{"compound": "tetragonal VTa3O10", "space_group": "P-4", "system": "neutral vacancy on the Ta sublattice (4-fold site), 28 atoms per supercell, pure elements as reference", "method": "PBEsol", "E_form [eV]": 17.30}
{"compound": "orthorhombic NiPdSi2", "space_group": "Pmc2_1", "system": "(0 1 0) slab, 17.8 Å thick", "method": "PBE", "work function [eV]": 4.29}
{"compound": "rhombohedral BiSbSTe2", "space_group": "R3m", "system": "two-dimensional (2D) nanosheet, 1L", "method": "HSE06@PBE", "remark": "doubtful", "EA [eV]": 4.05}
{"compound": "CdHgZnTe3", "space_group": "Cm", "system": "(010) surface, 6.9 Å film", "method": "PBEsol", "remark": "doubtful: it includes the strain energy of another functional's geometry", "surface energy [J m-2]": 0.26}
{"compound": "cubic ReMnHg2O6", "space_group": "Fm-3m", "method": "SevenNet-0 (machine-learned potential)", "remark": "not the ground state", "K0 [GPa]": 109}
{"compound": "rhombohedral SnHgCO", "space_group": "R3m", "system": "(11-20) slab, 10.9 Å thick", "method": "SevenNet-0 (machine-learned potential)", "surface energy [J m-2]": 0.61}
{"compound": "hexagonal NbZrN2", "space_group": "P-6m2", "system": "(11-20) slab, 9.2 Å thick", "method": "PBE", "work function [eV]": 3.79}
{"compound": "hexagonal NbSiC2", "space_group": "P6_3mc", "system": "substitutional Ga impurity at the Si site, 12.5% Ga-doped", "method": "PBE", "unit-cell edge length a [Å]": 3.252, "cell length c [Å]": 10.99, "average nearest-neighbor distance at the 4-coordinate dopant site [Å]": 2.070, "ΔV/V (per-atom volumes) [%]": 1.161}
{"compound": "BP", "system": "(110) slab, around 10 angstroms thick, outermost phosphorus swapped out for nitrogen", "method": "PBE", "computed smallest direct gap [eV]": 0.732}
{"compound": "rhombohedral CaS", "space_group": "R-3m", "system": "neutral vacancy on the Ca sublattice, +1.2% biaxial strain in the (111) plane, 32-atom supercell", "method": "PBEsol", "remark": "doubtful: the moment doesn't fit the electron count, so bands are partly filled on this k-mesh", "computed widest band gap in the vicinity of the Fermi level [eV]": 2.626, "computed HOMO-LUMO energy gap ΔEHL [eV]": 0.000, "experiment": "undoped CaS (Fm-3m): band gap = 4.4 eV (indirect)"}
{"compound": "In7Sb7S7P2Te12", "space_group": "P1", "system": "close pair", "method": "r2SCAN+D4+SOC", "remark": "doubtful: it includes the strain energy of another functional's geometry", "pair association energy (negative favors association) [eV]": 0.641}
{"compound": "wurtzite CdTe", "space_group": "P63mc", "system": "(11-20) surface, 4.7 Å film", "method": "HSE06@PBE", "computed smallest direct gap [eV]": 2.875, "experiment": "CdTe (P63mc): band gap = 1.47 eV (film, UV-Vis absorption)"}
{"compound": "Pb2SSe", "space_group": "R-3m", "system": "neutral S vacancy, under +1.5% of biaxial strain in the (0001) plane ({111} on the underlying cubic axes), 28-atom cell, from the pure elements", "method": "PW91", "remark": "doubtful: it includes the strain energy of another functional's geometry", "E_form [eV]": 1.89}
{"compound": "monoclinic W2Se3Te", "space_group": "Cm", "system": "neutral antisite W on the Te sublattice, 24 atoms per supercell, pure elements as reference", "method": "MACE-MPA-0 (machine-learned potential)", "remark": "doubtful: it includes the strain energy of another functional's geometry", "E_form [eV]": 3.99}
{"compound": "rhombohedral BN", "system": "two-dimensional (2D) nanosheet, 2-layer-thick film", "method": "LDA", "electron effective mass m* [mₑ]": 0.50}
{"compound": "stishovite (SiO2)", "system": "(1 1 0) slab, 14.8 Å thick", "method": "PBEsol", "surface energy [J m-2]": 1.36, "experiment": "SiO2 (phase not stated): mean surface energy = 0.307 J/m² (silica)"}
{"compound": "Nb2WMoS8", "space_group": "Pmm2", "system": "Se substituting for S (next to 1 Nb and 2 W), 1 in 16", "method": "PET-MAD-S 1.6 (machine-learned potential)", "remark": "doubtful: it includes the strain energy of another functional's geometry", "substitutional energy [eV]": 0.37}
{"compound": "trigonal Ti2HfC3", "space_group": "P-3m1", "system": "(10-10) slab, 5.5 Å thick", "method": "revPBE", "computed energy band gap [eV]": 0.00}
{"compound": "NbTaSi2", "space_group": "Amm2", "system": "(010) surface, 6.5 Å film", "method": "PBE", "surface energy [J m-2]": 2.07}
{"compound": "orthorhombic Ru5Si3", "space_group": "Pbam", "system": "(1 0 0) slab, 13.0 Å thick", "method": "LDA", "surface energy [J m-2]": 2.89}
{"compound": "α-SnSe", "system": "two-dimensional (2D) nanosheet, 4-layer-thick film", "method": "rev-vdW-DF2", "EA [eV]": 3.87, "experiment": "SnSe (orthorhombic (GeS-type, Pnma)): electron affinity = 4.03 eV ((100) face, photoemission plus optical absorption)"}
{"compound": "zincblende CdS", "system": "(1 1 0) slab, 6.2 Å thick", "method": "PW91", "remark": "doubtful: it includes the strain energy of another functional's geometry", "surface energy [J m-2]": 0.39}
{"compound": "orthorhombic InScN2", "space_group": "Pmm2", "method": "PBEsol", "atomic volume [Å3/atom]": 11.9}
{"compound": "Cu3In2AlO6", "space_group": "C2/m", "system": "(010) surface, 4.8 Å film", "method": "PBE", "EA [eV]": 4.02}